DFT results

Experimentally, bulk C (diamond, Fd-3m) has a band gap of 5.47 eV. When a (111) slab of C (carbon) in Fd-3m (d_slab = 22.7 Å, hydrogen termination) is calculated with non-SCC DFTB+LJ (tight binding), the calculated band gap is 7.75 eV.
When Hf2ZrTiCu4Si8 in I4mm is calculated with PBE, the calculated band gap is 0.00 eV.
When a sheet of BiSbTe3 in P21/m (2 layers) is calculated with PBE+D3(BJ), the calculated band gap is 0.47 eV.
When LaCoNi4 in Cmmm is calculated with PBEsol, the calculated band gap is 0.00 eV.
When zirconium tungsten ruthenium silicide (Zr₃WRu₂Si₃) in Amm2 is calculated with rSCAN, the calculated band gap is 0.00 eV.
When a beta-sodium disulfide(11-20) slab (9.0 Å thick film) is calculated with HSE06@PBE, the calculated band gap is 2.43 eV.
We ran PBEsol on a Ga₂NP(11-20) slab in P3m1 (3.5 Å thick film) and found that its calculated band gap is 2.25 eV.
When a 2D sheet of Tl₄H₃F is calculated with HSE03, the calculated band gap is 1.52 eV.
When an ordered Sc₀.₅Al₀.₅N(010) slab in Pna2₁ (10.3 Å thick film) is calculated with LDA, the calculated band gap is 2.70 eV.
When a (010)-oriented slab of barium aluminum antimonide (Ba₂AlSb) (≈10-Å-thick layer, indices in the ordered crystal's lattice basis) is calculated with PBEsol, the calculated band gap is 0.00 eV.
We ran PBEsol on a (11-20) slab of tantalum vanadium carbide (TaVC) in P3m1 (6.1 Å thick film) and found that its calculated band gap is 0.00 eV.
When a (110) slab of TaC (tantalum monocarbide) in F-43m (6.7 Å thick film) is calculated with PBEsol (remark: doubtful: the gap is so narrow that the bands may be crossed or inverted), the calculated band gap is 0.04 eV.
When a 2D sheet of Pb₂SO is calculated with PBE, the calculated band gap is 1.26 eV.
In experiments on Ge2SSe (alloy, Pnma), the band gap is 1.28 eV (optical absorption). We ran PBE0@PBE on Ge2SSe in P21/m and found that its calculated band gap is 2.01 eV.
Experiment gives GeS (Pnma) a band gap of 1.77 eV (298 K). We ran HSE06@PBE on alpha-germanium monosulfide and found that its calculated band gap is 1.68 eV.
We ran LAK on PbHfSi3O9 in P-6c2 and found that its calculated band gap is 4.10 eV.
We ran PBE on a LaSi₂TaO₈(100) slab in I-4m2 (6.9 Å thick film) and found that its calculated band gap is 3.23 eV.
When NbSnS2Se2 in Pmm2 is calculated with PBE+rVV10L, the calculated band gap is 0.00 eV.
Experimentally, bulk Hf (P63/mmc) has a band gap of 0 eV (a metal, no gap). When a (110) slab of Hf (hafnium) in Fm-3m (14.0 Å thick film) is calculated with PBE, the calculated band gap is 0.00 eV.
We ran mBJ on hafnium mercury oxide (HfHgO₃) in R32 and found that its calculated band gap is 1.53 eV.
We ran PBE on a (110)-oriented slab of MnO (manganese monoxide) (thickness of about 9 Å, with substitution of the outermost Mn by Cd) and found that its calculated band gap is 0.00 eV.
When bulk NiSi (Pnma) is measured, the band gap is 0 eV (metallic, no gap). We ran LDA on a B20 nickel monosilicide(001) slab in P2₁3 (6.8 Å thick film) and found that its calculated band gap is 0.00 eV.
Experimentally, BN (P-6m2) has an optical gap of 5.83 eV (film, 1 layer, UV-vis absorption). When a 2D sheet of BN (boron nitride) in P-6m2 (2L) is calculated with r2SCAN+rVV10, the calculated band gap is 5.07 eV.
We ran PBEsol on the (111) surface of diamond-cubic Ge in Fd-3m (16.4 Å film, hydrogen-capped) and found that its calculated band gap is 0.27 eV.